Calculated properties

[PBE+D3(BJ)] In₂GaSb₂Bi in Imm2, -1.5% uniaxial deformation along [001]: theoretical band-gap energy = 0.00 eV
[DFT (LDA)] germanium diselenide in Ibam, using the SiSe₂ cell parameters: hole effective mass (harmonic mean over directions) = 1.468 mₑ
[DFT-PBE] Mg2ZnCd3SSe5 in P3m1: a-axis length = 4.243 Å, c-axis length = 20.90 Å, ρ = 4.475 g/cm^3, mean nearest-neighbor separation = 2.580 Å
[PBE0@PBE] GeSn₂N₄ in Pm: theoretical band-gap energy = 1.95 eV
[PBE+D3(BJ)] lanthanum lutetium oxide in P3m1, (0001) in-plane biaxial strain of +1.5%: cell volume per atom = 14.8 Å³ per atom
[MACE-MPA-0 (machine-learned potential)] MgCd2CoO4 in Cm, -4.5% uniaxial strain along [001]: ΔE vs. the undeformed cell = 7.587 meV atom⁻¹, stress along the uniaxial loading direction (positive for tension) = -3.160 GPa
[SevenNet-l3i5 (machine-learned potential)] La4Ni3O10 in I4/mmm, +1% uniaxial strain along [001]: cell volume per atom = 12.4 Å³ per atom; vs experiment: unstrained La4Ni3O10 (Cmce): volume = 12.16 Å³/atom (diffraction)
[PET-OMat-S (machine-learned potential)] ordered ZnS₀.₆Te₀.₄ in I4/mmm: ΔHf = -0.33 eV/atom
[EAM (force field)] TiTaFe₂ in Fm-3m: cell volume per atom = 13.8 Å³ per atom
[DFT-r2SCAN] LaAuSb2 in P4/nmm: cell volume per atom = 26.5 Å³ per atom; vs experiment: volume = 25.66 Å³/atom (diffraction)
[DFT-PBE] rubidium niobate in P4mm, using the KNbO₃ cell parameters (remark: without LO-TO splitting): highest phonon wavenumber at q = 0 (without LO–TO splitting) = 635 cm⁻¹
[PET-OMat-S (machine-learned potential)] IrGe in Pnma, (001) in-plane biaxial strain of -0.5%: cell volume per atom = 15.9 Å³ per atom; vs experiment: unstrained IrGe (Pnma): volume = 15.37 Å³/atom (diffraction)
[revTPSS] α-tantalum: density of states at the Fermi level = 1.257 states/eV per atom, ⟨vF⟩ = 6.338 10⁵ m/s
[DFT-PBEsol] zinc silicate phase II, +3.6% uniaxial deformation along [001] (remark: doubtful): hole effective mass (harmonic mean over directions) = 3.528 mₑ
[DFT-PBE] InGa₂N₃ in I-4m2, (001) in-plane biaxial strain of +1%: theoretical band-gap energy = 0.78 eV
[DFT (LDA)] Ba₂ZrSnO₆ in P4/mmm, (001) in-plane biaxial strain of -1.2%: conduction-band effective mass = 0.31 mₑ
[DFT-PBEsol] delafossite silver indium oxide, (10-10) in-plane biaxial strain of -1.2%: lowest optical phonon frequency at Γ (imaginary shown as negative) = 82.98 cm⁻¹
[HSE06@PBE] KYS₂ in R-3m, (0001) plane strained biaxially by +3%, remaining dimensions unchanged: theoretical band-gap energy = 3.63 eV; vs experiment: KYS2 (R-3m): band gap = 4.01 eV (doped, band edge in photoluminescence excitation)
[MACE-MPA-0 (machine-learned potential)] MoNbN₂ in I4₁/amd: relative total energy (P-6m2 phase taken as zero) = 131.5 meV atom⁻¹
[DFT-r2SCAN] ordered Hf₀.₂₅Zr₀.₂₅Ti₀.₅S₂ in C2/m, using the HfZrSn₂S₈ cell parameters: theoretical Eg (direct) = 0.422 eV
[DFT-PBE] LuSBr in Pmmn: hole effective mass (harmonic mean over directions) = 0.493 mₑ
[PET-OMat-S (machine-learned potential)] NaCd₄P₃ in R-3m: cell volume per atom = 23.5 Å³ per atom
[r²SCAN+rVV10] AlBSb₂ in P3m1: theoretical band-gap energy = 0.00 eV
[vdW-DF-C09] LaAg in Pm-3m: near-Fermi-level density of states (DOS, window half-width ≈ 0.2 eV) = 1.062 states/eV per atom, ⟨vF⟩ = 4.806 10⁵ m/s